DFT results

crystal; symmetry; case; method; remark; result; measured
monoclinic double perovskite strontium cobalt tungstate (001) surface; -; top layer 2 O, then CoW, from the bulk band edges; r2SCAN+U; -; electron affinity 3.23 eV; -
Y6AuS5 (10-1) surface; C2/m; top layer Y6AuS5, then Y6AuS5; r²SCAN; -; "outer atoms move out from slab middle (Y) -0.14 Å; outer atoms move out from slab middle (S) 0.10 Å; outer atoms move out from slab middle (Au) 0.11 Å"; -
hexagonal barium metatitanate (10-10) surface; P63/mmc; top layer half a layer of Ba2Ti2, then O; r²SCAN; -; calculated gap at face 1.27 eV; -
Cu2ZnSn0.875Ge0.125S4; Pmn21; configurationally random alloy; r²SCAN; -; "mean nearest neighbour distances (Sn–S) 2.43 Å; mean nearest neighbour distances (Ge–S) 2.27 Å"; -
alpha-germanium; -; interstitial hydrogen, defect formation energy minimized over growth conditions; r2SCAN with HSE06 band edges; -; formation energy with Fermi level in mid gap 2.27 eV; -
SrMg2Sb1.476As0.524; P-3m1; configurationally random alloy; r2SCAN+rVV10; -; "mixing energy 13.4 meV/atom; interaction parameter 0.174 eV per shared site; density 4.12 g/cm³; volume above Vegard's law 0.1 %"; -
DyNiGa2 (010) surface; Cmcm; top layer Dy, then 2 Ga; r²SCAN; -; surface energy 1.31 J/m²; -
Mg2SiO4; Fd-3m; (110) surface, ending in half a plane of MgO2 over MgSiO2, from the bulk band edges; r²SCAN; -; ionization energy 6.32 eV; -
BaTi2As2O (100) surface; P4/mmm; top layer half a layer of TiAs2, then BaTiO; r²SCAN; -; tensile surface stress averaged over directions 0.7 N/m; -
AgCr2S4 (100) surface; Fd-3m; top layer 2 S, then 2 Cr; r²SCAN; -; work function 5.96 eV; -
C16H14FeN6S4 (10-1) surface; P-1; top layer S, then S (out of CS), C (out of CS), H, C and H3N, from the bulk band edges; r2SCAN+rVV10; -; electron affinity 4.46 eV; -
Sc4NiPt2Zn (10-11) surface; R-3m; top layer half a layer of Zn, then Sc; r²SCAN; -; work function 3.50 eV; -
TlAcI; R-3m; -; r2SCAN+rVV10; -; volume 39.6 Å³ per atom; -
ZnWO4 (zinc tungsten oxide); P2/c; samarium incorporated on the zinc sublattice; r2SCAN with HSE06 band edges; further charges may be stable; "unpaired electrons outside 4f shells (charge +1) 0.00; unpaired electrons outside 4f shells (charge 0) 1"; -
AlPSe4 (001) surface; P-42c; top layer 2 Se, then AlP, from the bulk band edges; r2SCAN+rVV10; -; electron affinity 4.08 eV; -
HgInAsSe; R3m; interstitial hydrogen, defect formation energy minimized over growth conditions; r2SCAN+rVV10 with HSE06 band edges; -; "formation energy with Fermi level at valence band top (charge +1) 0.88 eV; formation energy with Fermi level at valence band top (charge 0) 1.08 eV"; -
Y6OsI10; P-1; (010) surface, ending in I over I and YI, from the bulk band edges; HSE06; -; ionization energy 4.36 eV; -
PbxBa1−xTe (x = 0.257); Fm-3m; configurationally random alloy; r2SCAN+rVV10; -; formation energy -1.67 eV per atom; -
wurtzite boron monophosphide; -; -; r²SCAN; -; volume 11.7 Å³ per atom; BP (F-43m): volume 11.68 Å³/atom (diffraction)
Ba2Bi2O2Se3; C2/m; (20-1) surface, ending in Se over Bi, from the bulk band edges; HSE06; -; ionization energy 5.15 eV; -
alpha-quartz silicon(IV) oxide; P3221; interstitial lithium; HSE06; the host may rearrange around Li_i(-1); "metastable transition level above valence band (0/-1) 6.10 eV; metastable transition level below conduction band (0/-1) 1.69 eV"; -
Ca2CuZn2P3; P63/mmc; electron trapped by its own lattice distortion; r²SCAN; no self-trapped carrier was found; trapping energy 0.00 eV; -
La4Ga2O9 cuspidine (20-1) surface; -; top layer GaO2, then La4O5; r²SCAN; -; surface energy 1.00 J/m²; -
C2H4CuN8O2 (10-1) surface; P-1; top layer H, then N, from the bulk band edges; r2SCAN+rVV10; -; ionization energy 6.72 eV; -
monoclinic MnSb2S4; C2/m; (10-2) surface, ending in S over S, S and Sb, from the bulk band edges; HSE06; -; electron affinity 4.01 eV; -
Al4SbAs3; P-43m; vacant antimony site; r2SCAN+rVV10 with HSE06 band edges; further charges may be stable; emission width at 300 K (hole capture at charge -1) 0.35 eV; -
antifluorite Mg2Sn; Fm-3m; interstitial Mg; r2SCAN with HSE06 band edges; further charges may be stable; "transition level above valence band (+2/+1) 0.17 eV; transition level below conduction band (+2/+1) 0.03 eV; transition level above valence band (+1/0) 0.19 eV; transition level below conduction band (+1/0) 0.01 eV"; -
BiGaTe; Cm; bromine incorporated on the tellurium sublattice, at (0.25, 0, 0.68), Wyckoff 2a; HSE06; further charges may be stable; "transition level above valence band (+1/-1) 1.40 eV; transition level below conduction band (+1/-1) 0.10 eV"; -
CaZnGe; P63/mmc; dilute boron incorporated on the germanium sublattice; r²SCAN; -; "heat of solution at saturation 1.29 eV; change of volume -15.6 Å³ per solute atom"; -
monoclinic hafnium(IV) oxide; P21/c; defect pair of zirconium incorporated on the hafnium sublattice and calcium incorporated on the hafnium sublattice; HSE06; "the host may rearrange around Ca_Hf–Zr_Hf(0); the host may rearrange around Ca_Hf(0)"; binding energy (positive if they attract) (Ca_Hf(0) + Zr_Hf(0) → Ca_Hf–Zr_Hf(0)) 0.03 eV; -
BeTe1−xSx (x = 0.077); F-43m; configurationally random alloy; r²SCAN; -; volume 21.9 Å³ per atom; -
α-aluminum(III) oxide; R-3c; defect pair of carbon incorporated on the oxygen sublattice and carbon incorporated on the oxygen sublattice; HSE06; "C_O–C_O(+8) may not be converged; the host may rearrange around C_O–C_O(+8); C_O(+4) may not be converged; a level of C_O–C_O may be missing"; binding energy (positive if they attract) (C_O(+4) + C_O(+4) → C_O–C_O(+8)) -2.13 eV; -